Calculated properties

Within DFT-PBEsol, Pt3Ir3Mo2 [Pm] is found to have an atomic volume of 14.6 Å³ per atom.
Within DFT-PBEsol, NbTa2Si2 [P4/mbm] is found to have an atomic volume of 15.5 Å³ per atom.
Within DFT-r2SCAN, ScLaC [Pmmn] is found to have an atomic volume of 23.3 Å³ per atom.
Within DFT-PBEsol, Sr8Te3SeH8 [C2/m] (remark: doubtful: it relaxed to a cell whose proportions differ from the given one's by over 8%) is found to have an atomic volume of 21.2 Å³ per atom.
Ga3InP3Sb [Cm] was studied in DFT-PBEsol, where its atomic volume equals 23.4 Å³ per atom.
Within DFT-PBEsol, Ag2Cd3HgAl2S8 [Pm] is found to have an atomic volume of 22.9 Å³ per atom.
Within DFT-PBEsol, Nb3TaLi3CsS12 [R-3] is found to have an atomic volume of 19.4 Å³ per atom.
CaCu9Cd2 [P4/mbm] was studied in DFT-PBEsol, where its atomic volume equals 14.2 Å³ per atom.
Within MACE-MPA-0 (machine-learned potential), CoPt2Ni4 [P-1] is found to have an atomic volume of 12.5 Å³ per atom.
Cd3SSeTe [Cc] was studied in DFT-r2SCAN, where its atomic volume equals 29.6 Å³ per atom.
Ag3AuSn4Sb4 [P-43m] was studied in DFT-HSE06, where its atomic volume equals 26.4 Å³ per atom.
Mo3TaSe8 [Pmm2] was studied in rev-vdW-DF2, where its atomic volume equals 20.8 Å³ per atom.
Al2SiGeO6 [P31m] was studied in DFT-r2SCAN, where its atomic volume equals 11.2 Å³ per atom.
Within rVV10, V2PdS2Se4 [C2/m] is found to have an atomic volume of 20.0 Å³ per atom.
ZrWN2 [P-6] was studied in DFT-r2SCAN, where its atomic volume equals 11.8 Å³ per atom.
TiO2 [C2/c] was studied in MACE-MPA-0 (machine-learned potential), where its atomic volume equals 20.3 Å³ per atom. Measurements on TiO2 (P42/mnm) find a volume of 10.39 Å³/atom (diffraction).
Within BEEF-vdW, Al2InTlRh8Sc4 [I4/mmm] is found to have an atomic volume of 16.2 Å³ per atom.
HfSeHBr [R3m] was studied in MACE-MPA-0+D3(BJ) (machine-learned potential), where its atomic volume equals 18.8 Å³ per atom.
AsSeBr [P21/m] was studied in DFT (LDA), where its atomic volume equals 25.0 Å³ per atom.
WLuO4 [C2/c] was studied in DFT-r2SCAN, where its atomic volume equals 11.8 Å³ per atom.
Sc4CSe3 [I4/mmm] was studied in BEEF-vdW, where its atomic volume equals 19.2 Å³ per atom.
MoZrO5 [C2/c] was studied in r2SCAN+D3(BJ), where its atomic volume equals 15.7 Å³ per atom.
Within DFT-HSE06, CaSnF6 [Fm-3m] is found to have an atomic volume of 18.9 Å³ per atom.
Within DFT-PBEsol, Ni2CuGe4 [R-3m] is found to have an atomic volume of 14.6 Å³ per atom.